Calculated properties

1. Tl4MoO5 in R3c: r2SCAN mean atomic volume 26 Å^3/atom
2. Cu5Fe3S6Cl2 in I-43m: r2SCAN mean atomic volume 18 Å^3/atom
3. TlAuI2 in I4_1/amd: r2SCAN mean atomic volume 39 Å^3/atom
4. B2 LiTl: r2SCAN mean atomic volume 20 Å^3/atom [observed: volume 20.07 Å³/atom (diffraction)]